First-principles data

| Compound | Space group | Case | Theory | Remark | Result | expt. |
|---|---|---|---|---|---|---|
| rubidium sodium niobium oxide RbNa$_{2}$Nb$_{3}$O$_{9}$ | P6mm, No. 183 | - | HSE06 | - | computed band gap 4.52 eV | - |
| cesium dichloroiodide | R$\bar{3}$m, No. 166 | - | PBE | - | heat of formation -1.16 eV atom⁻¹ | formation enthalpy = -511 kJ/mol (powder, reaction calorimetry with aqueous silver nitrate) |
| Cs2Se | Fm-3m | - | r²SCAN+rVV10 | - | theoretical density 3.94 g/cm3; decomposition energy ΔE$_{d}$ (compound minus competing phases) 17 meV/atom; crystal binding energy relative to isolated atoms 2.72 eV atom⁻¹ | Cs2Se (phase not stated): density = 4.39 g/cm³ (pycnometric), cohesive energy = 2.85 eV per atom (heats of formation) |
| intermetallic Pd$_{7}$Be | R3, No. 146 | - | r2SCAN | - | theoretical density 10.92 g/cm3; crystal binding energy relative to isolated atoms 4.15 eV atom⁻¹; density of states at the Fermi level 1.208 per eV per atom | - |
| SnGeCl$_{4}$ | Amm2, No. 38 | - | r²SCAN+rVV10 | - | computed band gap 1.15 eV | - |
| PbZn$_{5}$P$_{2}$Br$_{6}$ | Pm, No. 6 | - | r²SCAN+rVV10 | - | theoretical density 4.72 g/cm3; decomposition energy ΔE$_{d}$ (compound minus competing phases) 44 meV/atom; crystal binding energy relative to isolated atoms 2.68 eV atom⁻¹ | - |
| tetragonal copper manganese arsenide | P4/nmm, No. 129 | - | PBE | - | magnetization M 0.00 Bohr magnetons per atom | - |
| cesium scandium tungsten oxide CsScW$_{2}$O$_{8}$ | P$\bar{3}$m1, No. 164 | - | derived from HSE06 and from the Bethe-Salpeter equation (on r²SCAN's bands) | - | S$_{1}$ exciton transition energy (minimum direct HSE06 gap − E$_{b}$) 3.87 eV | - |
| potassium thorium vanadium oxide KTh$_{2}$V$_{3}$O$_{12}$ | I4$_{1}$/a, No. 88 | window: 120 400 | r2SCAN | with a line 83% as strong at 335 cm⁻¹ | wavenumber of the most intense Raman band in the 120–400 cm⁻¹ region 346 cm⁻¹ | - |
| Cs$_{2}$MoO$_{2}$F$_{4}$ | Cm, No. 8 | temperature: 300 | Boltzmann equation in PET-MAD, on a structure that the potential relaxed and DFT didn't | - | proportion of lattice thermal conductivity due to interband phonon tunnelling at 300 K (Boltzmann transport, machine-learned interatomic potential) 25 %; τ$_{4ph}$⁻¹/τ$_{tot}$⁻¹ for heat-carrying phonons at T = 300 K (machine-learned potential, Boltzmann equation) 23 %; phonon MFP at 50% of cumulative κ$_{L}$ at 300 K from the Boltzmann transport equation with an MLIP 5.3 nm | - |
| protactinium cobalt antimonide Pa$_{3}$Co$_{3}$Sb$_{4}$ | I$\bar{4}$3d, No. 220 | - | r²SCAN+rVV10 | - | theoretical density 11.27 g/cm3; decomposition energy ΔE$_{d}$ (compound minus competing phases) -192 meV/atom; crystal binding energy relative to isolated atoms 5.36 eV atom⁻¹ | - |
| niobium phosphide NbP$_{4}$ | C2/c, No. 15 | - | r2SCAN | - | volume per atom 17.4 Å³ per atom | - |
| defect chalcopyrite CdGa2S4 | I-4 | - | r2SCAN | - | theoretical density 3.95 g/cm3; decomposition energy ΔE$_{d}$ (compound minus competing phases) -30 meV/atom; crystal binding energy relative to isolated atoms 3.50 eV atom⁻¹ | density = 4.03 g/cm³ (defect chalcopyrite) |
| Sn$_{2}$SiSF$_{6}$ | P1, No. 1 | - | r²SCAN+rVV10 with independent particles and HSE06's gap, where absorption reaches 1 per μm | by direct transitions alone, 0.20 eV above the indirect gap | absorption onset (α = 1 μm⁻¹) 3.65 eV | - |
| NaWSbO$_{6}$ | R3, No. 146 | - | r2SCAN | - | magnetization M 0.00 Bohr magnetons per atom | - |
| scandium(III) telluride | R$\bar{3}$c, No. 167 | - | HSE06 | - | magnetization M 0.00 Bohr magnetons per atom | - |